| Crystal | Symmetry | System | observed | Method | Remark | Result |
|---|---|---|---|---|---|---|
| KScTi2O6 | C2/c, no. 15 | (001) surface plane, 8.8 Å slab | - | DFT (PBEsol) | - | calculated minimum direct band gap 3.397 eV |
| Li5CuO4 | P-1, no. 2 | (100) surface plane, 9.9 Å slab | - | PBEsol+U+D3(BJ) | doubtful: it includes the strain energy of another functional's geometry | specific surface energy 1.21 J m-2 |
| anti-bixbyite Mg3N2 | - | point defect Pb_Mg, 1 of 24 replaced | undoped Mg3N2 (Ia-3): band gap = 2.8 eV | DD-r²SCANH | - | calculated width of the largest electronic gap close to EF 1.959 eV; calculated E_LUMO − E_HOMO 1.959 eV |
| BaNiGa2 | R-3m, no. 166 | (11-20) surface plane, 10.4 Å slab | - | WC | doubtful | electronic DOS in a window of about ±0.2 eV centered on the Fermi energy 0.925 states/eV per atom |
| Sr2Ag2ZrSe4S | Cm, no. 8 | - | - | OFR2 | - | calculated bandgap energy 0.31 eV |
| ScAl2Si2 | P-3m1, no. 164 | (11-20) surface plane, 10.3 Å slab | - | rev-vdW-DF2 | - | electronic DOS in a window of about ±0.2 eV centered on the Fermi energy 0.371 states/eV per atom |
| Cd4Pt4Si3Ge | Pm, no. 6 | - | - | r²SCAN+rVV10 | doubtful: it includes the strain energy of another functional's geometry | enthalpy of mixing ΔH_mix from the Pnma end members CdPtSi and CdPtGe -0.082 meV per atom |
| SrRh2O6 | P-31m, no. 162 | (11-20) surface plane, 10.4 Å slab | - | r2SCAN meta-GGA | doubtful: the gap is so narrow that the bands may be crossed or inverted | calculated bandgap energy 0.12 eV |